Calculated properties

With hybrid DFT (HSE06), we obtain for La3LuO4Cl4 [P4mm] a calculated Eg of 5.87 eV.
Calculations on stishovite (silicon dioxide) [P4_2/mnm, no. 136] with hybrid DFT (HSE06) yield a calculated Eg of 7.66 eV. Experimentally, it has an optical gap of 8.75 eV (single crystal, 290 K, optical absorption threshold).
With hybrid DFT (HSE06), we obtain for lanthanum niobate [I4_1/a, no. 88] a calculated Eg of 5.88 eV. In experiments on LaNbO4 (monoclinic fergusonite, C2/c), the band gap is 4.35 eV (powder, UV-vis diffuse reflectance).
Calculations on CsKNi2F6 [P4/mmm, no. 123] with r2SCAN+U yield a calculated Eg of 4.93 eV.